First-principles data

formula & symmetry & system & functional & remark & result & experiment \\
\hline
Zr-Ni compound Zr$_5$Ni$_3$ & P4/mmm, tetragonal & - & SevenNet-0 (machine-learned potential) & - & Voigt–Reuss–Hill shear modulus 17.55 GPa; Hill-averaged Young's modulus 50.09 GPa; elastic tensor component C$_{11}$ 135.6 GPa; elastic tensor component C$_{12}$ 107.0 GPa; elastic tensor component C$_{13}$ 99.37 GPa; elastic tensor component C$_{33}$ 142.0 GPa & - \\
Cd$_3$Zn$_2$Te$_4$Se & Cm, monoclinic & - & vdW-DF & - & CBM effective mass 0.07 m_0 & - \\
Ba$_3$Bi$_2$Sb$_4$ (barium bismuth antimonide) & C2/c, monoclinic & - & GGA-PBEsol & - & mean radius of the first coordination shell around the antimony site 3.010 angstrom & - \\
MnO (manganese(II) oxide) & R$\bar{3}$m, rhombohedral & - & PBEsol+U & - & net spin moment 0.00 μ_B/atom & - \\
Sn$_2$Te$_3$ (tin telluride) & R$\bar{3}$m, rhombohedral & - & TM & - & DOS near E$_F$ (about ±0.2 eV) 0.385 states/eV per atom & - \\
InGaMgO$_4$ (indium gallium magnesium oxide) & R3m, rhombohedral & - & HSE06 & doubtful: it includes the strain energy of another functional's geometry & formation energy -2.08 eV per atom & - \\
Ti$_5$C$_3$P$_2$ & R$\bar{3}$m, rhombohedral & - & HSE06 & - & formation energy -1.14 eV per atom & - \\
Bi$_2$Si$_3$S$_9$ & P6$_3$/m, hexagonal & - & SCAN & - & theoretical E$_g$ (direct) 2.191 eV & - \\
Rb$_2$SiSb$_2$ & Ibam, orthorhombic & - & r²SCAN & - & theoretical electronic band gap 0.84 eV & - \\
Rb2CaMgAs2 & P-4m2 & - & HSE06 & - & theoretical E$_g$ (direct) 1.869 eV; Voigt–Reuss–Hill shear modulus 14.82 GPa; Hill-averaged Young's modulus 37.15 GPa; elastic tensor component C$_{11}$ 54.37 GPa; elastic tensor component C$_{12}$ 12.31 GPa; elastic tensor component C$_{13}$ 14.93 GPa & - \\
2H-TaS2 & P63/mmc & +2.4% uniaxial strain along [1-100], other dimensions held & OFR2 & - & DOS near E$_F$ (about ±0.2 eV) 0.822 states/eV per atom & - \\
La$_3$Fe$_2$Ge$_4$ (lanthanum iron germanide) & C2/m, monoclinic & - & GGA-PBEsol & - & formation energy -0.63 eV per atom & - \\
NbS$_2$ (niobium disulfide) & R$\bar{3}$m, rhombohedral & uniaxial [11$\bar{2}$0] strain of -3%, laterally clamped & r²SCAN+rVV10 & - & DOS near E$_F$ (about ±0.2 eV) 0.551 states/eV per atom; avg. Fermi velocity v$_F$ 4.734 10⁵ m/s; E$_{strain}$ 9.000 meV/atom; σ$_{uniaxial}$ (tensile > 0) -5.048 GPa & - \\
C$_{14}$H$_{14}$Cl$_2$HgN$_2$O & P$\bar{1}$, triclinic & - & HSE06+D3 & - & cell length a 8.138 angstrom; b 9.256 angstrom; lattice parameter c 10.29 angstrom; D$_{calc}$ 2.168 g cm⁻³; mean nearest-neighbour distance 1.252 angstrom; minimum first-shell distance around N 1.277 angstrom & a = 7.972, b = 9.355, c = 10.602 Å (single crystal, 293 K, single-crystal X-ray diffraction, on the paper's own axes) \\
Hf-Zn-Al-Ga compound HfZn$_3$AlGa$_2$ & C2/m, monoclinic & C2/m configuration, 67% heteroatomic pairs & GGA-PBEsol & - & DOS near E$_F$ (about ±0.4 eV) 0.290 states/eV per atom & - \\
In2NP & R3m & - & r²SCAN & - & D$_{calc}$ 5.588 g cm⁻³; mean nearest-neighbour distance 2.275 angstrom; cell length a 3.842 angstrom; lattice parameter c 19.16 angstrom; ⟨d$_{NN}$⟩ (P site, 4-fold coordination) 2.483 angstrom & - \\